Calculated properties

Task: estimate the PBEsol result for In1 Mg1 Zn1 [P-62m] (remark: without LO-TO splitting).
Answer: ω_max(Γ) 204 cm⁻¹

Task: estimate the SevenNet-l3i5 (machine-learned potential) result for Ti4 V1 [I4/m] (remark: without LO-TO splitting).
Answer: ω_max(Γ) 191 cm⁻¹

Experiment gives Cu3SbS4 (I-42m) a highest zone-centre phonon of 340 cm⁻¹ (nanostructure, micro-Raman).
Q: What does PBEsol give for famatinite Cu3SbS4 [I-42m] (+2% uniaxial strain along [100], other dimensions held) (remark: without LO-TO splitting)?
A: The ω_max(Γ) is 296 cm⁻¹.

Q: What does PBEsol give for trinickel nitride (Ni₃N) [P-6m2] (remark: without LO-TO splitting)?
A: The ω_max(Γ) is 540 cm⁻¹.

Q: What does optB86b-vdW give for K2NiF4-type Ca2SiO4 [I4/mmm] (+2% biaxial strain in the (100) plane) (remark: without LO-TO splitting)?
A: The ω_max(Γ) is 779 cm⁻¹.

Task: estimate the HSE06 result for In1 Ir2 Y2 [Immm] (remark: without LO-TO splitting).
Answer: ω_max(Γ) 196 cm⁻¹

Task: estimate the MACE-MPA-0 (machine-learned potential) result for Ga4 In1 P2 Sb3 [I-4m2] (remark: without LO-TO splitting).
Answer: ω_max(Γ) 327 cm⁻¹

Q: What does r²SCAN+D3(BJ)-ATM give for K1 O4 Rb2 Tc1 [I-4] (remark: without LO-TO splitting)?
A: The ω_max(Γ) is 806 cm⁻¹.

Q: What does HSE06+D3 give for CaO4Br2 [Ccce] (remark: without LO-TO splitting)?
A: The ω_max(Γ) is 790 cm⁻¹.

Q: What does PBEsol give for Al3 Fe6 Si2 V1 [Cmmm] (remark: without LO-TO splitting)?
A: The ω_max(Γ) is 400 cm⁻¹.

Task: estimate the r²SCAN+rVV10 result for AuAs [P4/nmm] (on the lattice of InAs) (remark: without LO-TO splitting).
Answer: ω_max(Γ) 168 cm⁻¹

Task: estimate the MACE-MPA-0+D3(BJ) (machine-learned potential) result for Ba3 Se5 Ti1 [I4/mcm] (remark: without LO-TO splitting).
Answer: ω_max(Γ) 356 cm⁻¹

Q: What does PET-MAD-S 1.6 (machine-learned potential) give for Hg1 Se3 Te1 Zn3 [P3m1] (remark: without LO-TO splitting)?
A: The ω_max(Γ) is 222 cm⁻¹.

Task: estimate the PET-OMat-S (machine-learned potential) result for Al1 Hf1 In1 Nb1 [P4mm] (remark: without LO-TO splitting).
Answer: ω_max(Γ) 323 cm⁻¹

Q: What does HSE06 give for Al3 Ir2 Ni1 Ti3 [P-62m] (remark: without LO-TO splitting)?
A: The ω_max(Γ) is 384 cm⁻¹.

Q: What does r²SCAN give for Al1 In5 P4 Sb2 [P3m1] (remark: without LO-TO splitting)?
A: The ω_max(Γ) is 423 cm⁻¹.

Task: estimate the HSE06 result for Cs1 I3 Pd1 [C2/m] (remark: without LO-TO splitting).
Answer: ω_max(Γ) 223 cm⁻¹

Q: What does r²SCAN give for As1 In5 P4 [R3m] (remark: without LO-TO splitting)?
A: The ω_max(Γ) is 333 cm⁻¹.

Q: What does r²SCAN give for Al4 In1 P3 Se3 [Pmm2] (with the lattice vectors of Al₄GaP₃Se₃) (remark: without LO-TO splitting)?
A: The ω_max(Γ) is 479 cm⁻¹.

Task: estimate the r²SCAN result for Ta3NbAs4 [C2] (remark: without LO-TO splitting).
Answer: ω_max(Γ) 288 cm⁻¹

Q: What does r²SCAN give for Hf2TiZr6Ag3 [Cmmm] (+3% biaxial strain in the (001) plane, other dimensions held) (remark: without LO-TO splitting)?
A: The ω_max(Γ) is 189 cm⁻¹.

Task: estimate the r²SCAN result for Al1 Pd1 Rh1 Zn1 [P4mm] (pressurized to 3 GPa) (remark: without LO-TO splitting).
Answer: ω_max(Γ) 341 cm⁻¹

Q: What does PBEsol give for Ir1 Rb1 S2 [R-3m] (remark: without LO-TO splitting)?
A: The ω_max(Γ) is 342 cm⁻¹.

Task: estimate the PBEsol result for Ca2In4SO7 [R3m] (remark: without LO-TO splitting).
Answer: ω_max(Γ) 556 cm⁻¹